compound; space group; case; measured; functional; remark; result
Cs2SiB4O9; C2, no. 5; -; -; r2SCAN; -; cell volume per atom 14.2 A^3/atom
CuV(PO4)2; P21/m, no. 11; -; -; r2SCAN+U+rVV10; the magnetic order is undecided; "largest atomic magnetic moment 0.85 μB; volume magnetization μ0M 0.00 T; lowest energy among non-FM spin configurations, referenced to FM -5 meV per magnetic atom"
ZrNbO4F; Cc, no. 9; (100) face; -; r2SCAN; may be polar; surface energy per unit area 1.06 J/m^2
Na2TaNiSe4 (sodium tantalum nickel selenide); C2/c, no. 15; (10-1) face; -; r2SCAN+rVV10; -; surface energy per unit area 0.23 J/m^2
ZnGaPS; R3m, no. 160; -; -; HSE06+D3; -; cell volume per atom 19.5 A^3/atom
Hg2CdSe3; Imm2; -; -; r2SCAN; -; K0 50 GPa
Ca2SiN2; P42/mbc, no. 135; spin-paired calculation; -; r2SCAN; -; formation energy -1.19 eV atom⁻¹
ordered Mg0.5Zn0.5S; Pmn21, no. 31; -; -; r2SCAN+rVV10; -; formation energy -1.29 eV atom⁻¹
CaGe2O5; P-1; -; -; HSE06; -; calculated minimum direct energy gap 4.66 eV
BaCu4As2 (barium copper arsenide); R-3m, no. 166; (0001) face; -; r2SCAN; -; workfunction 4.02 eV
pyrochlore Lu2Sn2O7; -; ion: O, by: vacancy, directions: 3; -; a learned potential (on structures that it relaxed and DFT didn't); -; Em(V_O) for 3D percolation (MLIP) 0.87 eV
Ba2SnS4 (barium tin sulfide); P21/c, no. 14; -; -; HSE06; -; calculated band gap Eg 3.03 eV
Co4Al3Si (cobalt aluminum silicide); P4/mmm, no. 123; -; -; r2SCAN; -; root-mean-square band velocity at EF 5.37 10⁵ m/s
BeZnSi2As4; I-4, no. 82; -; -; HSE06; -; "calculated minimum direct energy gap 1.76 eV; bandgap calculated with spin–orbit coupling (SOC) 1.66 eV"
Ag2MnGeTe4; I-42m, no. 121; -; -; r2SCAN; -; calculated minimum direct energy gap 0.26 eV
S2I2O11; P21/c, no. 14; -; -; r2SCAN+rVV10; -; "shear modulus 15 GPa; E 37 GPa"
AgMg15Si8O32; C2/m, no. 12; -; -; r2SCAN0; -; "ρ 3.85 g/cc; decomposition energy ΔEd (compound minus competing phases) 76 meV per atom"
MnNiAl2 intermetallic; I4/mmm, no. 139; (100) face; -; r2SCAN; -; workfunction 4.63 eV
TiPt2Cu intermetallic; I4/mmm, no. 139; (001) face; -; r2SCAN+rVV10; -; workfunction 4.66 eV
MoN2 (molybdenum nitride); P-6m2, no. 187; Li at an interstitial site (Li_i); -; r2SCAN; -; "ΔV on adding one Li atom 5.2 Å^3; Δμ_tot of the cell upon incorporation of a single Li atom 0.00 μB"
Cu3InO6 (copper indium oxide); R-3m, no. 166; -; -; r2SCAN+rVV10; -; K0 57 GPa
Cu2GaAlSe2S2; C2, no. 5; -; -; r2SCAN+rVV10; -; formation energy -0.74 eV atom⁻¹
GaVMoO7 (gallium vanadium molybdenum oxide); P-1, no. 2; -; -; r2SCAN+U; -; total magnetic moment per atom 0.00 Bohr magnetons per atom
La2InN (lanthanum indium nitride); Cmcm, no. 63; -; -; r2SCAN; -; cell volume per atom 24.4 A^3/atom
D019 Co3Pt; -; -; -; r2SCAN; -; "shear modulus 97 GPa; E 255 GPa"
Y4N3 (yttrium nitride); R-3m, no. 166; -; -; r2SCAN+D4; -; "shear modulus 65 GPa; E 164 GPa"
Tm3CdN (thulium cadmium nitride); Pm-3m, no. 221; -; -; HSE06; 4f levels left out; calculated band gap Eg 0.00 eV
CaAl2O4 (calcium aluminum oxide); P21/m, no. 11; -; -; HSE06 with spin-orbit coupling; -; "ΔEg (smallest vertical gap minus band gap, HSE06 with SOC) 0.00 eV; HSE06 energy gap without minus with spin-orbit interaction 0.00 eV"
Ga2Sn2S5 (gallium tin sulfide); Pna21, no. 33; -; density 4.241 g/cm³ (orthorhombic, X-ray density); r2SCAN; -; "ρ 4.09 g/cc; decomposition energy ΔEd (compound minus competing phases) -6 meV per atom; energy of cohesion 3.68 eV atom⁻¹"
BaGa2GeSe6; P1; -; -; r2SCAN+rVV10; -; cell volume per atom 26.5 A^3/atom
Pd4B (palladium boride); C2/c, no. 15; (100) face; -; RPBE; -; ΔE_ads of undissociated O2 at the RPBE level -0.20 eV
SrCa(CO3)2; P21/m, no. 11; -; SrCa(CO3)2 (Pmc21): volume 12.24 Å³/atom (diffraction); r2SCAN; -; cell volume per atom 12.0 A^3/atom